First-principles data

1. KTa₂MoSi₆N₁₂ [#189]: r2SCAN meta-GGA crystallographic density Dx 5.17 g/cm3, decomposition energy (negative if stable) 5 meV per atom, cohesive energy (E_coh) 6.10 eV atom⁻¹, Fermi-level density of states 0.13 per eV per atom
2. Tl₂CaSe₂ [#166], scheme: MBD-FI, parts: layers: the tool for HSE06 with many-body dispersion HSE06 exfoliation energy without dispersion correction 2.4 meV/Å²
3. Na₂Nb₂MoO₆ [#20]: G0W0 with spin-orbit coupling computed bandgap 2.06 eV
4. Ba4Sc2Hf2O11 [P4/mmm]: HSE06 hybrid DFT computed smallest direct band-gap energy Eg,dir 3.20 eV
5. K₅Mo₄SbO₁₆ [#2], spin-unpolarized: r2SCAN meta-GGA crystallographic density Dx 3.68 g/cm3, cohesive energy (E_coh) 5.05 eV atom⁻¹
6. Zn5O4F2 [Pnnm], (100) surface: r2SCAN meta-GGA E_surf 0.85 J m-2
7. Tm4MgC2S2Br2 [P-3m1]: r2SCAN+rVV10 shear modulus of elasticity 37 GPa, Young's modulus E 92 GPa
8. LiRh₂O₄ [#10], (001) surface: r2SCAN meta-GGA r²SCAN adsorption energy of O 3.62 eV
9. titanite-type CaAlSiO₄F: r2SCAN meta-GGA magnetic moment per atom 0.00 μB per atom
10. LuBiS₃ [#12]: r2SCAN+rVV10 computed smallest direct band-gap energy Eg,dir 2.09 eV
11. LiAu₂ [#63]: r2SCAN meta-GGA magnetic moment per atom 0.00 μB per atom
12. MgNiIr5CdB2 [P2/m], (10-2) surface, no spin: r2SCAN meta-GGA E_surf 2.15 J m-2
13. Au₂Ti₆N₅ [#166]: r2SCAN meta-GGA crystallographic density Dx 8.49 g/cm3, cohesive energy (E_coh) 6.11 eV atom⁻¹, Fermi-level density of states 0.58 per eV per atom
14. Bi₂Ti₂O₇ [#19]: HSE06 hybrid DFT computed bandgap 3.72 eV [lab value: Bi2Ti2O7 (Fd-3m): band gap = 3.0 eV]
15. PdIn14Ge6S28 [P-1], (011) surface: r2SCAN meta-GGA E_surf 0.23 J m-2
16. Bi4Hf3S12 [C2/m]: HSE06+D3 V/N 23.7 Å^3/atom
17. Cd₁₅SnGe₁₆N₃₂ [#1], spin-unpolarized: r2SCANh computed bandgap 0.93 eV
18. KIr₂B₂ [#139]: r2SCAN+rVV10 shear modulus of elasticity 46 GPa, Young's modulus E 116 GPa
19. AgS₂O₇ [#15], (110) surface, on: cation: r2SCAN meta-GGA ΔE_ads(H₂O) at a metal/metalloid cation site -0.60 eV, ΔE_ads(NH₃) at a metal/metalloid cation site -1.18 eV, adsorption energy difference (H₂O minus NH₃) at a metal or metalloid cation site 0.58 eV
20. InAl₃P₄ [#26]: r2SCAN meta-GGA bulk modulus B 85 GPa
21. In₃Ga₃As₂Se₆ [#6]: a search for surface states (r2SCAN+rVV10) computed total extent of surface states into the band gap 0.69 eV, computed band gap narrowing due to occupied surface states 0.69 eV, computed energy depth to which empty surface states extend into the bandgap 0.00 eV
22. Fe₂CoIr [#225]: r2SCAN meta-GGA magnetic moment per atom 2.31 μB per atom
23. BeSiAs₂ [#26]: r2SCAN+rVV10 magnetic moment per atom 0.00 μB per atom
24. Sc₁₇Mo₃TcO₃₅F [#1]: r2SCAN meta-GGA (remark: the magnetic order is undecided) largest atomic magnetic moment 2.10 μ_B, volume magnetization μ0M 0.05 T, energetic preference for ferromagnetism over the lowest-lying alternative ordering -12 meV per magnetic atom
25. La₃Al₅O₁₂ [#230]: an estimate of Ce³⁺'s light (PBEsol ΔSCF and a learned potential's force constants, scaled to measurement) est. Ce(III) 5d-to-4f transition energy in emission 2.00 eV
26. HfTiC₂ [#166]: r2SCAN meta-GGA bulk modulus B 250 GPa
27. Cu₃ZnInSnO₆ [#5]: HSE06 hybrid DFT computed bandgap 1.83 eV
28. LiBaAl₃N₄ [#84]: HSEsol V/N 11.8 Å^3/atom
29. Zr₄SnC₃ [#194]: DFT (PBEsol) bulk modulus B 174 GPa
30. chalcopyrite CaGeN₂: r2SCAN meta-GGA r2SCAN high-frequency relative permittivity 5.21
31. Ti₄Al₂Po [#129]: r2SCAN meta-GGA magnetic moment per atom 0.00 μB per atom
32. Cs₃CuMgSF₄ [#11]: r2SCAN meta-GGA magnetic moment per atom 0.00 μB per atom